| compound | space group | case | functional | remark | result | experiment |
|---|---|---|---|---|---|---|
| hafnium silicon selenide | P4/nmm, No. 129 | - | DFT (PBEsol) | - | unit cell dimension a 3.584 Å; cell length c 8.239 Å; mass density 8.963 g cm⁻³; nearest-neighbor distance averaged over all atoms 2.665 Å | a = 3.63, c = 8.32 Å, density = 8.65 g/cm³ (tetragonal, X-ray density) |
| mercury zinc telluride (Hg₃Zn₄Te₇) | Cm, No. 8 | - | DFT (r2SCAN) | - | compression modulus 45 GPa | - |
| Sc₈Te₃Se | Amm2, No. 38 | - | HISS | - | density of states N(E) averaged over approximately EF ± 0.4 eV 0.638 states/eV per atom | - |
| Pb3HgSSe3 | Pm | - | DFT (LDA) | - | average volume per atom 31.8 A^3/atom | - |
| In₂Bi₂Sb₂Se₉ | C2/m, No. 12 | - | r2SCAN+D3(BJ) | - | mass density 6.500 g cm⁻³; nearest-neighbor distance averaged over all atoms 2.762 Å; unit cell dimension a 21.03 Å; lattice constant b 4.020 Å; cell length c 9.920 Å; lattice parameter β (conventional cell) 102.6 ° | - |
| scandium indium sulfide (ScInS₂) | R3m, No. 160 | - | hybrid DFT (HSE06) | - | unit cell dimension a 3.733 Å; cell length c 22.62 Å; mass density 4.085 g cm⁻³; nearest-neighbor distance averaged over all atoms 2.722 Å | - |
| Eu-Pt compound Eu₂Pt | Fm3̄m, No. 225 | - | SevenNet-l3i5 (machine-learned potential) | - | average volume per atom 31.5 A^3/atom | - |
| TaWNb2Si4As4 | I4mm | on the lattice of TaWNb2Si4P4 | hybrid DFT (HSE06) | - | computed VBM–CBM gap 0.00 eV | - |
| cadmium aluminum telluride (CdAl₂Te₄) | P4̄2m, No. 111 | - | DFT (r2SCAN) | - | electron effective mass 0.23 mₑ | - |
| Ca₂TeCl₂ | P3̄m1, No. 164 | - | DFT (LDA) | - | reciprocal of the direction-averaged inverse hole effective mass 0.562 mₑ; Voigt–Reuss–Hill shear modulus 20.84 GPa; Hill-averaged Young's modulus 54.63 GPa; second-order elastic constant C11 69.29 GPa; second-order elastic constant C12 35.31 GPa | - |
| selenium dioxide | Pmc2₁, No. 26 | (100) in-plane biaxial strain of +0.75% | r2SCAN+D4 | - | computed smallest valence-to-conduction band gap at the same k-point 4.494 eV | - |
| gallium aluminum selenide (Ga₇AlSe₈) | P3m1, No. 156 | - | rSCAN | - | reciprocal of the direction-averaged inverse hole effective mass 0.362 mₑ | - |
| Hf-Cu-In compound HfCuIn | P6̄2m, No. 189 | +1.5% (0001) biaxial strain, out-of-plane dimension fixed | WC | - | density of states N(E) averaged over approximately EF ± 0.2 eV 0.371 states/eV per atom | - |
| SrGe₂Se₃ | Immm, No. 71 | - | OFR2 | - | computed smallest valence-to-conduction band gap at the same k-point 0.990 eV | - |
| strontium calcium yttrium oxide (SrCaY₄O₈) | Amm2, No. 38 | (001) in-plane biaxial strain of +1.2% | PET-OMAD-S (machine-learned potential) | - | energy relative to the unstrained structure 2.754 meV per atom; average in-plane stress (tensile positive) 2.574 GPa | - |
| U-In compound UIn₃ | Pm3̄m, No. 221 | - | hybrid DFT (HSE06) | not the ground state | density of states N(E) averaged over approximately EF ± 0.2 eV 0.345 states/eV per atom; spin polarisation near the Fermi level -15.76 %; Voigt–Reuss–Hill shear modulus 42.34 GPa; Hill-averaged Young's modulus 104.8 GPa; second-order elastic constant C11 117.8 GPa; second-order elastic constant C12 41.19 GPa | - |